DFT results

| Crystal | Method | DOS within ~0.4 eV of EF [states/eV per atom] | Spin polarisation near the Fermi level [%] | Highest spin magnetic moment among all atomic sites [Bohr magnetons] | experiment |
|---|---|---|---|---|---|
| ilmenite-type cobalt titanate | DFT (PBEsol) | 0.500 | -96.52 | 2.419 | ordered moment = 3.08 μB (for Co, at 1.5 K, by neutron diffraction, on a powder) |